| compound | space group | case | theory | remark | result | experimental value |
|---|---|---|---|---|---|---|
| Al7 As6 P1 | #160 | - | r2SCAN | - | volume 22.5 Å³/atom | - |
| Ca8Rh | Fm-3m | - | mBEEF | doubtful | density of states within about 0.2 eV of the Fermi level 0.781 states/eV per atom | - |
| C6H18AlCl3N2 | Pnma | +2% uniaxial strain along [100] | HSE06+D3 | - | volume 10.0 Å³/atom | unstrained C6H18AlCl3N2 (Pnma): volume 10.38 Å³/atom (203 K, diffraction) |
| As2 Ga1 In2 P1 | #119 | - | r2SCAN | - | calculated smallest direct gap 0.503 eV | - |
| Ni3 Ru1 V2 | #123 | - | HSE06 | - | calculated band gap 0.00 eV | - |
| Co1 Cu6 Pt1 | #187 | - | HSE06 | - | energy of formation -0.06 eV/atom | - |
| C44H34N2S6 | #2 | - | rVV10 | doubtful: the gap is so narrow that the bands may be crossed or inverted | calculated smallest direct gap 0.106 eV | - |
| NbNi2Fe | P4/mmm | - | r2SCAN | - | energy of formation 0.01 eV/atom | - |